K3BiSe3 (P213): theory against experiment

Volume
- calculated, r2SCAN+rVV10: 32.45 Å³/atom
- expt.: 32.79 Å³/atom (100 K, diffraction)